Computed values

## Ba2MnTeO6 (P4/mmm), P4/mmm order with 33% unlike pairs
r2SCAN results
theoretical band gap Eg: 0.00 eV

## cesium tribromocuprate(II) (CsCuBr3) (I4/mmm, no. 139)
r2SCAN results
theoretical band gap Eg: 0.19 eV
expt.: CsCuBr3 (orthorhombic, face-sharing octahedral dimers, C2221): band gap = 1.8 eV (powder, 300 K, diffuse reflectance UV-Vis)